Formula & Space group & System & Theory & Result & expt. \\
\hline
AlB2-type B$_2$Y & - & Ir incorporated on the Y sublattice, 1 out of 8 & r²SCAN+rVV10 & density of electronic states g(E) within roughly 0.4 eV on either side of the Fermi level 0.202 states/eV per atom & - \\
Ti2MoSeTe5 & Cm & - & HSE12 & density of electronic states g(E) within roughly 0.4 eV on either side of the Fermi level 0.366 states/eV per atom & - \\
SrAu2ZnGa & I-4m2 & neutral Ga-on-Au antisite, 25-atom cell & r2SCAN & density of electronic states g(E) within roughly 0.4 eV on either side of the Fermi level 0.428 states/eV per atom & - \\
cubic intermetallic NbIrCu$_4$ & F$\bar{4}$3m, no. 216 & neutral Cu on the Ir site, simulation box of 24 atoms & optB88-vdW & density of electronic states g(E) within roughly 0.4 eV on either side of the Fermi level 0.437 states/eV per atom & - \\
monoclinic Ir$_{10}$La$_6$Pd$_2$Sb$_9$Sc$_3$ & P2, no. 3 & pair in the far arrangement & r2SCAN & density of electronic states g(E) within roughly 0.4 eV on either side of the Fermi level 0.596 states/eV per atom & - \\
Cu3Au-type Cu$_3$Pt & - & Re incorporated on the Cu sublattice, 1 out of 24 & r²SCAN+SOC & density of electronic states g(E) within roughly 0.4 eV on either side of the Fermi level 0.412 states/eV per atom & - \\
orthorhombic CuBiO$_3$ (copper bismuth oxide) & Pnma, no. 62 & - & vdW-DF-cx & density of electronic states g(E) within roughly 0.4 eV on either side of the Fermi level 0.454 states/eV per atom & - \\
rhombohedral Ba$_2$NiP (barium nickel phosphide) & R3m, no. 160 & - & BEEF-vdW & density of electronic states g(E) within roughly 0.4 eV on either side of the Fermi level 0.653 states/eV per atom & - \\
tetragonal intermetallic Pt$_2$Ni$_3$ & I4/mmm, no. 139 & - & PBEsol & density of electronic states g(E) within roughly 0.4 eV on either side of the Fermi level 1.572 states/eV per atom; spin polarisation in the vicinity of the Fermi level -41.91 %; largest single-site spin moment (m$_{max}$) 0.704 μ_B & - \\
Ti10AuSb5 & C2 & - & HSE12s & density of electronic states g(E) within roughly 0.4 eV on either side of the Fermi level 0.556 states/eV per atom & - \\
hexagonal Ba$_2$AgAuSb$_2$ (barium silver gold antimonide) & P$\bar{6}$m2, no. 187 & neutral Au vacancy defect, simulation box of 24 atoms & r2SCAN & density of electronic states g(E) within roughly 0.4 eV on either side of the Fermi level 0.191 states/eV per atom & - \\
Ti3Ru8Al5 & I4mm & Ge substituting for Al (site 1 of 5), 1 in 10 & PBEsol & density of electronic states g(E) within roughly 0.4 eV on either side of the Fermi level 0.646 states/eV per atom & - \\
orthorhombic intermetallic HfZrBi & Pnma, no. 62 & - & r2SCAN & density of electronic states g(E) within roughly 0.4 eV on either side of the Fermi level 0.701 states/eV per atom & - \\
FeCo2S4 & I41/amd & neutral Co vacancy, 28-atom cell & rMS-RPBEl & density of electronic states g(E) within roughly 0.4 eV on either side of the Fermi level 0.657 states/eV per atom & - \\
rhombohedral Sb$_3$SnTe$_4$Y$_8$ & R$\bar{3}$m, no. 166 & - & mBEEF & density of electronic states g(E) within roughly 0.4 eV on either side of the Fermi level 0.336 states/eV per atom & - \\
cubic intermetallic MgCu$_4$Bi & F$\bar{4}$3m, no. 216 & Pt incorporated on the Cu sublattice, 1 out of 16 & LDA & density of electronic states g(E) within roughly 0.4 eV on either side of the Fermi level 0.334 states/eV per atom & - \\
tetragonal intermetallic Ti$_4$Zr$_2$Co$_5$Rh & I4/mmm, no. 139 & - & r2SCAN & density of electronic states g(E) within roughly 0.4 eV on either side of the Fermi level 0.843 states/eV per atom & - \\
cubic LaMn$_7$O$_{12}$ (lanthanum manganese oxide) & Im$\bar{3}$, no. 204 & - & r2SCAN & density of electronic states g(E) within roughly 0.4 eV on either side of the Fermi level 0.155 states/eV per atom; spin polarisation in the vicinity of the Fermi level 99.87 %; largest single-site spin moment (m$_{max}$) 3.602 μ_B & LaMn7O12 (C2/m): ordered moment 3.86 μB (for Mn, the largest, on the A-site manganese, at 1.5 K, by neutron diffraction, on a powder) \\
La2AlSi & Pmc21 & - & GAM & density of electronic states g(E) within roughly 0.4 eV on either side of the Fermi level 1.059 states/eV per atom & - \\
NbReS4 & P-1 & Bi substituting for Nb, 1 in 6 & rVV10 & density of electronic states g(E) within roughly 0.4 eV on either side of the Fermi level 0.348 states/eV per atom & - \\
cubic Ba$_2$WInO$_6$ (barium tungsten indium oxide) & Fm$\bar{3}$m, no. 225 & neutral H interstitial defect, simulation box of 30 atoms & HSE06 & density of electronic states g(E) within roughly 0.4 eV on either side of the Fermi level 0.338 states/eV per atom & - \\
trigonal intermetallic Ti$_2$Ru$_3$Ga & P$\bar{3}$m1, no. 164 & neutral Ti on the Ga site, simulation box of 36 atoms & r²SCAN+SOC & density of electronic states g(E) within roughly 0.4 eV on either side of the Fermi level 0.475 states/eV per atom & - \\
Zn$_{2}$Rh$_{4}$HfMg & P4/mmm & neutral antisite Rh on the Mg sublattice (RhMg), 32 atoms per supercell & vdW-DF3-opt2 & density of electronic states g(E) within roughly 0.4 eV on either side of the Fermi level 0.526 states/eV per atom & - \\
monoclinic intermetallic Sc$_5$ZrRh$_6$ & C2/m, no. 12 & Ag incorporated on the Rh sublattice (next to 6 Sc and 2 Zr), 1 out of 18 & HSE06 & density of electronic states g(E) within roughly 0.4 eV on either side of the Fermi level 0.397 states/eV per atom & - \\